HSE06 predicts that half-Heusler CoHfSb in F-43m, #216 has a single-crystal elastic constant C33 of 310 GPa, a single-crystal elastic constant C44 of 83.6 GPa and a single-crystal elastic constant C66 of 83.6 GPa.
HSE06+D3 predicts that Cr in Im-3m has a calculated band gap of 0.00 eV. In the lab, it shows a band gap of 0 eV (a metal, no gap).
LDA gives cubic CoKF3 an incompressibility of 101 GPa. Experiment gives it a bulk modulus of 75.19 GPa (perovskite, 298 K, isothermal, ultrasonic pulse).
RPA gives cubic Laves phase Pt2Ho (on the r2SCAN structure) an enthalpy of formation of -1.14 eV/atom.
PBE predicts that rock salt AgF has an ωTO(Γ) of 159 cm-1. As measured, it has a zone-centre TO phonon of 5.1 THz (NaCl structure).
PBE predicts that antifluorite PbMg2 has a single-crystal elastic constant C33 of 59.6 GPa, a single-crystal elastic constant C44 of 25.7 GPa and a single-crystal elastic constant C66 of 25.7 GPa. When it is measured, the C44 is 30.9 GPa.
PBE predicts that cubic SiP2O7 in Pa-3, #205 has a calculated min. direct gap of 5.44 eV.
HSE06+D3 gives 6H-B phase of NiBa3Sb2O9 a spin magnetic moment μS on the nickel atom of 1.69 μ_B.